Simulation summary

AgF6InLi2 in R3, rhombohedral; evGW0@r²SCAN; calculated direct band gap: 6.038 eV
K2PbMnV2O8 in P-3m1; PET-OMat-S (machine-learned potential); Voigt–Reuss–Hill shear modulus: 26.70 GPa; Hill-averaged Young's modulus: 70.33 GPa; C11: 103.1 GPa; C12: 50.83 GPa; C13: 32.43 GPa; C33: 140.1 GPa
Al3As4Bi3In4 in R3m, rhombohedral, at the lattice parameters of In4Al3As4Sb3; DFT (PBEsol); calculated band gap: 0.00 eV
B2 cesium bromide; evGW0@r²SCAN; calculated band gap: 7.30 eV; vs measured: band gap = 7.3 eV
Bi2SSe2 in C2/m, monoclinic; DFT (r2SCAN); V/N: 30.1 Å^3/atom
AsGa3N2 in R3, rhombohedral; LAK (remark: doubtful: it includes the strain energy of another functional's geometry); enthalpy of formation: -0.28 eV atom⁻¹
NiF3 (nickel trifluoride) in Pm-3m, cubic, at the lattice parameters of TiF3; DFT (r2SCAN); D(E) averaged from about 0.2 eV below to about 0.2 eV above EF: 1.274 states/eV per atom; ⟨vF⟩: 1.315 10⁵ m/s; DOS spin polarization near EF: -71.12 %; largest local spin magnetic moment μ_spin: 1.411 μ_B; Voigt-Reuss-Hill Poisson ratio ν_VRH: 0.029; longitudinal acoustic velocity (polycrystalline average): 5.051 km s⁻¹
BiFeNbO6Sr in R3, rhombohedral, -1.5% equibiaxial strain in (0001); PBE0-1/3; net magnetization: 0.40 μB/atom
CF4 (carbon tetrafluoride) in C2/c, monoclinic, 8 GPa; DFT (LDA); calculated band gap: 10.04 eV
Ga4SbBi3 in R3m; PET-MAD-S 1.6 (machine-learned potential); C44: 21.92 GPa; Voigt-Reuss-Hill Poisson ratio ν_VRH: 0.258; longitudinal acoustic velocity (polycrystalline average): 3.367 km s⁻¹; polycrystalline transverse sound velocity: 1.923 km s⁻¹; θD from elastic constants: 201.8 K
FeNiCu2 in I-4m2; DFT (LDA); C12: 184.7 GPa; C13: 183.8 GPa; C33: 267.5 GPa; C44: 121.4 GPa; largest local spin magnetic moment μ_spin: 2.591 μ_B; magnetocrystalline anisotropy energy (MAE, easy axis positive): -0.044 meV/atom
As6B7N in I-4m2, tetragonal; DFT (r2SCAN); electron band mass: 0.32 m_0
Al3Ti2W in Cmmm, orthorhombic; mBEEF; V/N: 15.4 Å^3/atom
BGa2InSb4 in R3m, rhombohedral; PET-OMat-S (machine-learned potential); C44: 20.97 GPa; Voigt-Reuss-Hill Poisson ratio ν_VRH: 0.289; Vickers hardness (empirical model): 3.610 GPa; longitudinal acoustic velocity (polycrystalline average): 3.836 km s⁻¹; polycrystalline transverse sound velocity: 2.090 km s⁻¹; θD from elastic constants: 227.2 K
C22H8S6 in P-1, triclinic, 1 GPa; EV93; harmonic average of the effective mass of holes over crystal directions: 2.936 m_0
F6KLiV in P312, trigonal; OFR2 (remark: doubtful: it includes the strain energy of another functional's geometry); enthalpy of formation: -2.86 eV atom⁻¹